Simulation summary

[r2SCAN+rVV10] CaV2W4S12 (calcium vanadium tungsten sulfide) (space group P-31m, No. 162): volume = 18.6 Å³ per atom
[r2SCAN+rVV10] Ag4Sn intermetallic (space group I4/m, No. 87): volume = 18.1 Å³ per atom
[DFT-HSE06] defect chalcopyrite CoGa2S4: volume = 21.2 Å³ per atom
[DFT-r2SCAN] KI (potassium iodide) (space group Cmcm, No. 63): volume = 42.0 Å³ per atom [measured: KI (Fm-3m): volume = 44.09 Å³/atom (diffraction)]
[optB86b-vdW] SiTe2Ti2 (space group R-3m, No. 166): volume = 22.0 Å³ per atom
[r2SCANh] HfCdP2 (hafnium cadmium phosphide) (space group P3m1, No. 156): volume = 21.8 Å³ per atom
[DFT-r2SCAN] Cr2C (chromium carbide) (space group Pnnm, No. 58): volume = 10.6 Å³ per atom
[DFT-r2SCAN] Nb2TcS (niobium technetium sulfide) (space group P21/m, No. 11), NM calculation: volume = 16.6 Å³ per atom
[r2SCAN+rVV10] Ba2BiSb2 (barium bismuth antimonide) (space group Immm, No. 71): volume = 36.6 Å³ per atom [measured: volume = 36.55 Å³/atom (293 K, diffraction)]
[DFT-r2SCAN] CrFeAl4 intermetallic (space group P4/mmm, No. 123): volume = 13.3 Å³ per atom
[HSE06+D3] MoNCl (space group R3m): volume = 13.7 Å³ per atom
[DFT-r2SCAN] PtSi2 (space group Fm-3m): volume = 16.0 Å³ per atom